- Mg₂RuH₆ in Fm3̄m, neutral Mg on the Ru site, periodic cell with 72 atoms: optB88-vdW calculated widest band gap in the vicinity of the Fermi level 2.720 eV, calculated ε(lowest unoccupied) − ε(highest occupied) 2.720 eV
- CaZrGeO₅ in P1̄, substitutional Ti on the Zr site (site 2 of 2), 1/4 substitution: GW (G0W0@HSE06) calculated widest band gap in the vicinity of the Fermi level 6.177 eV, calculated ε(lowest unoccupied) − ε(highest occupied) 6.177 eV
- KN₂O₂SF₅ in P2₁/m, substitutional Cl on the S site, 1/4 substitution: HSE06+D3(BJ) calculated widest band gap in the vicinity of the Fermi level 3.063 eV, calculated ε(lowest unoccupied) − ε(highest occupied) 3.063 eV, total magnetization of the cell 1 Bohr magnetons, maximum local spin moment 0.437 Bohr magnetons
- orthorhombic BeSiN₂, substitutional Mn on the Be site, 1/8 substitution: hybrid DFT (HSE06) calculated widest band gap in the vicinity of the Fermi level 4.587 eV, calculated ε(lowest unoccupied) − ε(highest occupied) 4.587 eV, total magnetization of the cell 5 Bohr magnetons, maximum local spin moment 4.051 Bohr magnetons
- CdAl₄P₄Se in R3m: rev-vdW-DF2 calculated widest band gap in the vicinity of the Fermi level 1.471 eV, calculated ε(lowest unoccupied) − ε(highest occupied) 1.471 eV
- CsNa₂P in Pmmn, substitutional Rb on the Cs site, 1/8 substitution: TASK calculated widest band gap in the vicinity of the Fermi level 2.180 eV, calculated ε(lowest unoccupied) − ε(highest occupied) 2.180 eV
- cinnabar-type HgO, substitutional Au on the Hg site, 1/12 substitution: HSE06+D3(BJ) (remark: doubtful) calculated widest band gap in the vicinity of the Fermi level 1.338 eV [lab value: undoped HgO (Pnma): band gap = 2.2 eV (at an unstated temperature)]
- K₂H₂AlOF₅ in Cmcm, substitutional Zn on the Al site, 1/4 substitution: hybrid DFT (HSE06) calculated widest band gap in the vicinity of the Fermi level 6.627 eV, calculated ε(lowest unoccupied) − ε(highest occupied) 1.303 eV, total magnetization of the cell 1 Bohr magnetons, maximum local spin moment 0.311 Bohr magnetons
- rutile MgF₂, substitutional Bi on the Mg site, 1/8 substitution: DFT (r2SCAN) calculated widest band gap in the vicinity of the Fermi level 4.205 eV, calculated ε(lowest unoccupied) − ε(highest occupied) 1.218 eV [lab value: undoped MgF2 (P42/mnm): band gap = 12.2 eV]
- Cr2MnZnF8 in C2/m, neutral Li interstitial, 24-atom cell: hybrid DFT (HSE06) (remark: not the ground state) calculated widest band gap in the vicinity of the Fermi level 2.416 eV, calculated ε(lowest unoccupied) − ε(highest occupied) 2.416 eV, total magnetization of the cell 25 Bohr magnetons, maximum local spin moment 4.425 Bohr magnetons
- YBiO2I2, Se substituting for I (next to 1 Bi, 4 I, 4 O and 4 Y) in a sheet, 1 in 8: hybrid DFT (HSE06) calculated widest band gap in the vicinity of the Fermi level 1.837 eV, calculated ε(lowest unoccupied) − ε(highest occupied) 0.775 eV, total magnetization of the cell 1 Bohr magnetons, maximum local spin moment 0.517 Bohr magnetons
- Cu2HgSiS2Se2 in Fmm2, Ge substituting for Si, 1 in 4: hybrid DFT (HSE06) calculated widest band gap in the vicinity of the Fermi level 1.229 eV, calculated ε(lowest unoccupied) − ε(highest occupied) 1.229 eV
- HHgOF in P2₁2₁2₁, substitutional S on the O site, 1/8 substitution: HSE06+D3(BJ) calculated widest band gap in the vicinity of the Fermi level 2.608 eV, calculated ε(lowest unoccupied) − ε(highest occupied) 2.608 eV
- LiMnO₂ in Fddd, neutral vacancy on the O sublattice, periodic cell with 32 atoms: PBEsol0 calculated widest band gap in the vicinity of the Fermi level 3.148 eV, calculated ε(lowest unoccupied) − ε(highest occupied) 3.148 eV, total magnetization of the cell 0.000 Bohr magnetons, maximum local spin moment 3.916 Bohr magnetons
- ZrO2 in P42/nmc: DFT (LDA) calculated widest band gap in the vicinity of the Fermi level 3.922 eV, calculated ε(lowest unoccupied) − ε(highest occupied) 3.922 eV [lab value: band gap = 5.8 eV (tetragonal)]
- KAsSeO₆ in P312, neutral native K interstitial, periodic cell with 27 atoms: hybrid DFT (HSE06) calculated widest band gap in the vicinity of the Fermi level 4.239 eV, calculated ε(lowest unoccupied) − ε(highest occupied) 0.000 eV